compound	space group	system	lab value	method	remark	result
Ge1 O2 Sn1	Cmc21, #36	-	-	HSE06@PBE	-	calculated minimum direct band gap 2.927 eV
Ru5Cu3	Im-3m	-	-	PBEsol	-	crystallographic density Dx 11.21 g cm⁻³; average nearest-neighbor distance ⟨dNN⟩ 2.558 Å; a-axis length 5.909 Å; average of the 8 shortest interatomic distances from the Cu site 2.558 Å
Ge1 Hf2 O8 Si1	I-4, #82	external pressure of 3 GPa	-	PBEsol	-	volumetric strain -1.183 %
Li2 Mn3 Ni1 O8	R-3m, #166	-	LiNi0.5Mn1.5O4 (cation-ordered cubic spinel, P4332): saturation moment per atom 0.4571 μB (powder, 2 K, VSM magnetization isotherm)	PBE	not the ground state; doubtful	net magnetic moment μ 0.78 μB/atom
InAlP2	P-4m2	-3% uniaxial strain along [001]	-	MACE-MPA-0 (machine-learned potential)	without LO-TO splitting	highest-frequency Γ mode without LO–TO splitting 398 cm^-1
Ag1 Lu1 P2 Zn1	P3m1, #156	ε_[0001] = +2%, uniaxial	-	rSCAN	-	calculated minimum direct band gap 1.042 eV
Mo1 S4 W1	-	ultrathin sheet, biaxial in-plane strain ε = -0.5%	-	PBEsol	-	calculated minimum direct band gap 1.763 eV
Ag1 Ga1 Hg2 S4	Pmn21, #31	-	-	SCAN	doubtful: it includes the strain energy of another functional's geometry	formation energy from the elements -0.38 eV/atom
titanium(III) nitride (TiN)	-	-	density 5.43 g/cm³ (theoretical density), a = 4.239 Å (fcc metal lattice, 298 K)	PBE	-	crystallographic density Dx 5.350 g cm⁻³; average nearest-neighbor distance ⟨dNN⟩ 2.126 Å; a-axis length 4.251 Å; average of the 6 shortest interatomic distances from the Ti site 2.126 Å
Hf1 Si4 Ti1 Zr2	Pm, #6	-	-	PET-OMat-S (machine-learned potential)	-	formation energy from the elements -0.85 eV/atom
O6 Sb1 Ta1 Zn1	F-43m, #216	-	-	HSE03	-	calculated minimum direct band gap 0.510 eV
Re2 S1 Se3	Cm, #8	-	-	PET-OMat-S (machine-learned potential)	doubtful: it includes the strain energy of another functional's geometry	formation energy from the elements -0.34 eV/atom
Ag3 Ru7	P-6m2, #187	in the Ru7Rh3 lattice	-	r2SCAN	-	calculated bandgap energy 0.00 eV
Cu1 Ni1	P-6m2, #187	-	-	PBEsol	-	net magnetic moment μ 0.06 μB/atom
Se5 Ta1 V1	I4mm, #107	-	-	PBE	-	net magnetic moment μ 0.12 μB/atom
Ge1 Hf1 O8 Zr2	P-4m2, #115	external pressure of 4 GPa	-	PBEsol	-	mean atomic volume 10.6 A^3/atom